DD-r²SCANH run on F5KZr [Immm, #71], -1.5% biaxial strain in the (001) plane finished: theoretical energy band gap = 12.8 eV
PBEsol run on Mg2SnPbS2Se2 [Cm], +2% uniaxial strain along [001] (remark: without LO-TO splitting) finished: highest optical phonon frequency at Γ = 246 cm-1
PBEsol run on AlN2Sc [R-3m, #166], -2.4% uniaxial strain along [11-20] (remark: without LO-TO splitting) finished: highest optical phonon frequency at Γ = 695 cm-1
rVV10 run on InScB2As4 [I-42m] (remark: doubtful: it includes the strain energy of another functional's geometry) finished: formation energy per atom = 0.0 eV/atom
PBEsol run on CaSe6Sn4Sr [C2/m, #12] finished: bulk elastic modulus = 52 GPa
DD-RSH-CAM run on AlCs2F6Rb [Fm-3m, #225] finished: theoretical E_g^dir = 13.03 eV
vdW-DF-cx run on CLu3Mg [Pm-3m, #221], on the lattice of MgY3C finished: electronic density of states near the Fermi level (within about 0.2 eV) = 1.140 states/eV per atom
r²SCAN+D3(BJ) run on F2Ti [R3m, #160] finished: volume = 11 Å3/atom; vs expt.: F2Ti (Fm-3m): volume = 11.42 Å³/atom (diffraction)
LDA run on Mo7Ta [P4/mmm, #123] finished: electronic density of states near the Fermi level (within about 0.2 eV) = 0.538 states/eV per atom
AM05 run on hexagonal-diamond Ge [P63/mmc], +2.4% biaxial strain in the (11-20) plane finished: volume = 24 Å3/atom; vs expt.: unstrained Ge (Fd-3m): volume = 22.63 Å³/atom (298 K, diffraction)
AM05 run on BaTa2P2 [I4/mmm] finished: formation energy per atom = -0.8 eV/atom
PBEsol run on Cl4K2Se [I4/mmm, #139], on the lattice of K2TeCl4 (remark: without LO-TO splitting) finished: highest optical phonon frequency at Γ = 258 cm-1
HSE06 run on Al2In3Ta3 [P-62m, #189] finished: elastic constant C33 = 261.3 GPa, elastic constant C44 = 88.90 GPa, ν_VRH = 0.331, isotropic aggregate V_P = 4.343 km s⁻¹, aggregate shear-wave velocity V_S = 2.182 km s⁻¹, θ_D from the mean sound velocity = 274.8 K
rVV10 run on AsBrTe [P6_3mc, #186] finished: formation energy per atom = -0.4 eV/atom
AM05 run on CaCl6RbSb [P312, #149] finished: theoretical energy band gap = 3.6 eV
SevenNet-0 (machine-learned potential) run on AuCe2Si2Zn [P-6m2, #187] finished: elastic constant C44 = 28.74 GPa, ν_VRH = 0.355, isotropic aggregate V_P = 3.859 km s⁻¹, aggregate shear-wave velocity V_S = 1.832 km s⁻¹, θ_D from the mean sound velocity = 221.3 K